Simulation summary

Calculations on tetragonal NiMnBa₂O₆ (#123) with MACE-MPA-0 (machine-learned potential) yield an elastic constant C44 of 74.31 GPa. With PET-OMat-S (machine-learned potential), we obtain for monoclinic Al₃Ga₂ScN₆ (#8) a heat of formation of -1.14 eV atom⁻¹. Calculations on monoclinic CuInO (#13) (+4.5% uniaxial strain along [100]) with vdW-DF-cx yield an electronic DOS in a window of about ±0.4 eV centered on the Fermi energy of 0.243 states/eV per atom. With PBEsol, we obtain for tetragonal Al₂RuCo (#123) a lowest zone-centre optic mode frequency (negative when imaginary) of 182.4 cm-1. Calculations on CaSc2TiO6 (Imm2) with HSE06 yield a computed Eg (direct) of 4.603 eV. With rSCAN, we obtain for trigonal Ga₂NP (#156) an electronic DOS in a window of about ±0.2 eV centered on the Fermi energy of 0.066 states/eV per atom. With LDA, we obtain for tetragonal Sn₂LaKO₆ (#123) (+1% biaxial strain in the (110) plane) a computed Eg (direct) of 2.097 eV. Calculations on trigonal In₄Se₃S (#156) with PET-OMAD-S+D3(BJ) (machine-learned potential) yield a cell volume per atom of 26.8 Å³ per atom. Calculations on rhombohedral FeMn₃Ge₄ (#146) (at 4 GPa) with PET-OMat-S (machine-learned potential) yield a cell volume per atom of 13.0 Å³ per atom. Calculations on tetragonal Zr₂ScKO₆ (#123) with PBE yield a heat of formation of -2.88 eV atom⁻¹. Calculations on fcc In with SCAN yield a cell volume per atom of 25.9 Å³ per atom. In experiments on In (I4/mmm), the volume is 25.49 Å³/atom (diffraction). With PBEsol, we obtain for a two-dimensional structure of SnSeTe (remark: doubtful) a work function Φ of 4.96 eV. With PBEsol, we obtain for monoclinic MgNaBO₃ (#15) a cell volume per atom of 10.0 Å³ per atom. Experiment gives it a volume of 10.02 Å³/atom (295 K, diffraction). With r2SCAN, we obtain for rhombohedral In₃GaCd₂O₈ (#166) a heat of formation of -1.75 eV atom⁻¹. Calculations on tetragonal Cd₂SSe (#115) with LDA yield a computed Eg (direct) of 0.619 eV. With PBE+D3(BJ), we obtain for trigonal ZnCd₂S₂Se (#156) a compression modulus of 57 GPa. Calculations on antiperovskite InLu₃N (#221) with TPSS yield an electronic DOS in a window of about ±0.2 eV centered on the Fermi energy of 0.353 states/eV per atom. With MACE-MPA-0 (machine-learned potential), we obtain for orthorhombic KAsO₂ (#57) (-1% biaxial strain in the (100) plane) a ΔE vs. the undeformed cell of 1.011 meV atom⁻¹ and an average of the two in-plane principal stresses (tension taken as positive) of -0.846 GPa. Calculations on tetragonal WMgSr₂O₆ (#87) with PBEsol yield a heat of formation of -2.83 eV atom⁻¹. With LDA, we obtain for trigonal In₂B₄NSb₅ (#156) a computed energy band gap of 0.00 eV. Calculations on orthorhombic ZrO₂ (#29) (+1% biaxial strain in the (001) plane) with PET-MAD-S 1.6 (machine-learned potential) yield a cell volume per atom of 11.5 Å³ per atom. In the lab, unstrained ZrO2 (Pca21) shows a volume of 11.28 Å³/atom (diffraction). With PBE, we obtain for orthorhombic Ni₆Mo₂P₃ (#59) a heat of formation of -0.48 eV atom⁻¹. With PBEsol, we obtain for trigonal Sn₄InAu₃ (#164) (-0.75% biaxial strain in the (11-20) plane) an electronic DOS in a window of about ±0.4 eV centered on the Fermi energy of 0.411 states/eV per atom, a ΔE vs. the undeformed cell of 0.593 meV atom⁻¹ and an average of the two in-plane principal stresses (tension taken as positive) of -0.518 GPa. Calculations on tetragonal PdPtV₆ (#123) with MACE-MPA-0 (machine-learned potential) yield an elastic constant C44 of 85.52 GPa. With PBE, we obtain for Ga4AlP5 (I-4m2) a harmonic average of the effective mass of holes over crystal directions of 0.230 mₑ, a GH of 50.32 GPa, a VRH Young's modulus of 124.2 GPa, an elastic constant C11 of 153.8 GPa and an elastic constant C12 of 26.01 GPa. Calculations on orthorhombic Au₂Rb₂I₃Cl₃ (#42) with PET-MAD-S 1.6+D3(BJ) (machine-learned potential) (remark: without LO-TO splitting) yield a maximum zone-center phonon frequency (no LO-TO splitting) of 336 cm-1. Calculations on a two-dimensional structure of TiHfAs₂Br₂ (+2% biaxial strain in its plane) with HSE06 yield a computed energy band gap of 2.20 eV. With PET-OMat-S (machine-learned potential), we obtain for cubic Ga₇Pd₃ (#229) a cell volume per atom of 17.8 Å³ per atom. With PBEsol, we obtain for antiperovskite Ca₃NBi a lowest zone-centre optic mode frequency (negative when imaginary) of 101.0 cm-1. Calculations on tetragonal PdPtW₆ (#123) with PBE yield a lattice parameter along the a axis of 3.987 Å, a unit-cell edge length c of 7.970 Å, a D_calc of 18.41 g/cc and a ⟨dNN⟩ of 2.816 Å. Calculations on orthorhombic Ti₄CN₃ (#65) (+0.5% biaxial strain in the (100) plane) with PBEsol yield an electronic DOS in a window of about ±0.2 eV centered on the Fermi energy of 0.360 states/eV per atom, a ΔE vs. the undeformed cell of 0.862 meV atom⁻¹ and an average of the two in-plane principal stresses (tension taken as positive) of 3.096 GPa. With HSE06@PBE, we obtain for Sn2Ge2SeTe3 (Pm) (-2.25% uniaxial strain along [100], other dimensions held) (remark: doubtful: the step to a band edge, which was taken from another method's bands, may not hold here) a computed Eg (direct) of 0.656 eV.